Experimentally, Ga2O3 (R-3c) has a = 4.98, c = 13.49 Å (corundum type) and a density of 6480 kg/m³ (α). α-gallium oxide was studied in PBEsol, where its lattice constant a equals 5.006 Å, its lattice constant c equals 13.46 Å, its density equals 6.394 g/cm³, its mean distance to the nearest neighbour equals 1.932 Å, its shortest distance from O to its first shell of neighbours equals 1.932 Å and its longest distance from O to its first shell of neighbours equals 2.081 Å.

Experiment gives unstrained GaFeO3 (Pna21) a density of 5330 kg/m³, or 5.33 g/cm³. Within PBE, GaFeO3 (R32) (-1.2% biaxial strain in the (11-20) plane) (remark: not the ground state) is found to have a lattice constant a of 5.077 Å, a lattice constant c of 13.58 Å, a density of 5.640 g/cm³, a mean distance to the nearest neighbour of 1.954 Å, a shortest distance from Ga to its first shell of neighbours of 1.941 Å and a longest distance from Ga to its first shell of neighbours of 2.119 Å.

WMoN2 (C2/m) (-0.5% uniaxial strain along [010]) was studied in PBE, where its lattice constant a equals 12.52 Å, its lattice constant b equals 2.840 Å, its lattice constant c equals 7.590 Å, its density equals 12.64 g/cm³, its mean distance to the nearest neighbour equals 2.171 Å and its shortest distance from W to its first shell of neighbours equals 2.156 Å.

Within PBE, CsBaSb4 (Pm, No. 6) is found to have a lattice constant a of 5.484 Å, a lattice constant b of 4.316 Å, a lattice constant c of 10.60 Å, a density of 5.096 g/cm³, a mean distance to the nearest neighbour of 3.172 Å and a β of the conventional cell of 100.3 °.

Experiment gives CrSe (P63/mmc) a = 3.684, c = 6.019 Å (NiAs type) and a density of 6.1 g/cm³ (hexagonal, 298 K). Within PBEsol, chromium(II) selenide (P63/mmc, No. 194) (remark: not the ground state) is found to have a lattice constant a of 3.674 Å, a lattice constant c of 5.784 Å, a density of 6.432 g/cm³ and a mean distance to the nearest neighbour of 2.567 Å.

InAl3O6 (R3, No. 146) was studied in PBEsol, where its lattice constant a equals 4.965 Å, its lattice constant c equals 13.32 Å, its density equals 5.111 g/cm³, its mean distance to the nearest neighbour equals 1.898 Å, its shortest distance from O to its first shell of neighbours equals 1.867 Å and its longest distance from O to its first shell of neighbours equals 2.066 Å.

Co2S3O8 (C2/c) was studied in PBE+U, where its lattice constant a equals 13.20 Å, its lattice constant b equals 5.238 Å, its lattice constant c equals 11.69 Å and its β of the conventional cell equals 103.2 °.

Within PBE, CrReO6 (P4/mmm, No. 123) (external pressure of 10 GPa) is found to have a lattice constant a of 3.657 Å, a lattice constant c of 7.288 Å, a density of 5.694 g/cm³, a mean distance to the nearest neighbour of 1.825 Å and a change in volume of -4.227 %.

TmLa (P-6m2, No. 187) was studied in PBE, where its lattice constant a equals 3.731 Å, its lattice constant c equals 5.975 Å, its density equals 7.095 g/cm³ and its mean distance to the nearest neighbour equals 3.683 Å.

When TiNiSi (Pnma) is measured, a = 6.148, b = 3.67, c = 7.017 Å (diffraction, on the paper's own axes). orthorhombic TiNiSi (+3% biaxial strain parallel to (100)) was studied in PBE, where its lattice constant a equals 6.024 Å, its lattice constant b equals 3.774 Å, its lattice constant c equals 7.241 Å, its density equals 5.433 g/cm³, its mean distance to the nearest neighbour equals 2.425 Å and its shortest distance from Ni to its first shell of neighbours equals 2.333 Å.

YScAl2N4 (C2/m, No. 12) was studied in PBEsol, where its lattice constant a equals 10.15 Å, its lattice constant b equals 3.099 Å, its lattice constant c equals 5.450 Å, its density equals 4.792 g/cm³, its mean distance to the nearest neighbour equals 2.109 Å and its β of the conventional cell equals 99.69 °.

SnSi7C8 (P3m1, No. 156) was studied in PBEsol, where its lattice constant a equals 3.137 Å, its lattice constant c equals 20.62 Å, its density equals 3.886 g/cm³ and its mean distance to the nearest neighbour equals 1.895 Å.

Within PBE+U, NaMn4O8 (C2/m) is found to have a lattice constant a of 10.34 Å, a lattice constant b of 5.809 Å, a lattice constant c of 6.741 Å and a β of the conventional cell of 120.8 °.

WSi3O8 (C2, No. 5) (uniaxial strain ε = +1% along [001]) was studied in PBEsol, where its lattice constant a equals 7.897 Å, its lattice constant b equals 6.225 Å, its lattice constant c equals 8.063 Å, its density equals 3.320 g/cm³, its mean distance to the nearest neighbour equals 1.644 Å and its shortest distance from W to its first shell of neighbours equals 1.868 Å.

Within PBE, La3Mn4Pb4 (I-42m) is found to have a lattice constant a of 8.217 Å and a lattice constant c of 8.187 Å.

Nb2CoCuSn2 (P3m1, No. 156) (uniaxial strain ε = +3% along [1-100]) was studied in PBEsol, where its lattice constant a equals 4.436 Å, its lattice constant c equals 5.902 Å, its density equals 9.188 g/cm³, its mean distance to the nearest neighbour equals 2.613 Å, its shortest distance from Cu to its first shell of neighbours equals 2.533 Å and its longest distance from Cu to its first shell of neighbours equals 2.900 Å.

Within rVV10, GeSiCSn (P3m1, No. 156) is found to have a lattice constant a of 3.330 Å, a lattice constant c of 23.61 Å, a density of 5.085 g/cm³ and a mean distance to the nearest neighbour of 2.252 Å.

Within PBE, Sm3Y3V3Fe20 (R3m, No. 160) is found to have a lattice constant a of 8.523 Å and a lattice constant c of 20.96 Å.

Ga2SeS (P-6m2, No. 187) was studied in PBE+D3(BJ), where its lattice constant a equals 3.681 Å, its lattice constant c equals 15.57 Å, its density equals 4.551 g/cm³ and its mean distance to the nearest neighbour equals 2.406 Å.

Within PBE, RhCo (R-3m, No. 166) (+2.4% biaxial strain parallel to (11-20)) is found to have a lattice constant a of 2.687 Å, a lattice constant c of 13.04 Å, a density of 10.07 g/cm³, a mean distance to the nearest neighbour of 2.613 Å, a shortest distance from Rh to its first shell of neighbours of 2.613 Å and a longest distance from Rh to its first shell of neighbours of 2.687 Å.

Within LDA, TiMo3N4 (P-3m1, No. 164) (+1% biaxial strain parallel to (0001)) is found to have a lattice constant a of 2.839 Å, a lattice constant c of 11.04 Å, a density of 8.444 g/cm³, a mean distance to the nearest neighbour of 2.131 Å, a shortest distance from Ti to its first shell of neighbours of 2.150 Å and a longest distance from Ti to its first shell of neighbours of 2.150 Å.

Sr3HfTiO7 (I4mm, No. 107) was studied in r2SCAN, where its lattice constant a equals 4.018 Å, its lattice constant c equals 20.58 Å, its density equals 6.011 g/cm³ and its mean distance to the nearest neighbour equals 2.133 Å.

Within PBEsol, InSc2AlN4 (P-4m2, No. 115) is found to have a lattice constant a of 3.396 Å, a lattice constant c of 9.379 Å, a density of 4.418 g/cm³, a mean distance to the nearest neighbour of 2.039 Å, a shortest distance from In to its first shell of neighbours of 2.152 Å and a longest distance from In to its first shell of neighbours of 2.152 Å.

TiVO4 (I-4m2, No. 119) (uniaxial strain ε = +2.4% along [001]) was studied in PBE, where its lattice constant a equals 3.740 Å, its lattice constant c equals 9.796 Å, its density equals 3.945 g/cm³, its mean distance to the nearest neighbour equals 1.923 Å, its shortest distance from O to its first shell of neighbours equals 1.915 Å and its longest distance from O to its first shell of neighbours equals 2.039 Å.

Within rev-vdW-DF2, WMoSTe3 (Pmc21, No. 26) (+1% biaxial strain parallel to (001)) is found to have a lattice constant a of 3.471 Å, a lattice constant b of 6.002 Å, a lattice constant c of 13.90 Å, a density of 7.965 g/cm³, a mean distance to the nearest neighbour of 2.581 Å and a shortest distance from Te to its first shell of neighbours of 2.721 Å.

Within PBEsol, bismuth dioxide (P42/mnm, No. 136) is found to have a lattice constant a of 5.102 Å, a lattice constant c of 3.524 Å, a density of 8.724 g/cm³ and a mean distance to the nearest neighbour of 2.219 Å.

Within PBEsol, HfZr3O8 (C2/m, No. 12) is found to have a lattice constant a of 11.86 Å, a lattice constant b of 3.575 Å, a lattice constant c of 6.191 Å, a density of 7.457 g/cm³, a mean distance to the nearest neighbour of 2.181 Å and a β of the conventional cell of 100.0 °.

TiSn3S4Se4 (C2/m) (+1.2% uniaxial strain along [001]) was studied in r2SCAN, where its lattice constant a equals 12.61 Å, its lattice constant b equals 7.689 Å, its lattice constant c equals 7.410 Å, its density equals 4.731 g/cm³, its mean distance to the nearest neighbour equals 2.562 Å and its shortest distance from S to its first shell of neighbours equals 2.472 Å.

NaPb3 (P4/mmm) (-2.25% biaxial strain in the (110) plane) was studied in r2SCAN, where its lattice constant a equals 4.854 Å, its lattice constant c equals 4.894 Å, its density equals 9.295 g/cm³, its mean distance to the nearest neighbour equals 3.340 Å, its shortest distance from Na to its first shell of neighbours equals 3.340 Å and its longest distance from Na to its first shell of neighbours equals 3.523 Å.

Within rev-vdW-DF2, Sn2FeNbO6 (Pmm2, No. 25) is found to have a lattice constant a of 3.827 Å, a lattice constant b of 7.796 Å, a lattice constant c of 4.620 Å, a density of 5.808 g/cm³, a mean distance to the nearest neighbour of 1.964 Å and a shortest distance from Sn to its first shell of neighbours of 2.211 Å.

TaNbP2 (Cm, No. 8) was studied in PBEsol, where its lattice constant a equals 11.78 Å, its lattice constant b equals 3.311 Å, its lattice constant c equals 9.961 Å, its density equals 8.980 g/cm³, its mean distance to the nearest neighbour equals 2.515 Å and its β of the conventional cell equals 106.4 °.

Within PBEsol, MgZn3O4 (P3m1, No. 156) (uniaxial strain ε = +4.5% along [0001]) is found to have a lattice constant a of 3.207 Å, a lattice constant c of 10.83 Å, a density of 4.896 g/cm³, a mean distance to the nearest neighbour of 1.982 Å, a shortest distance from O to its first shell of neighbours of 1.967 Å and a longest distance from O to its first shell of neighbours of 2.008 Å.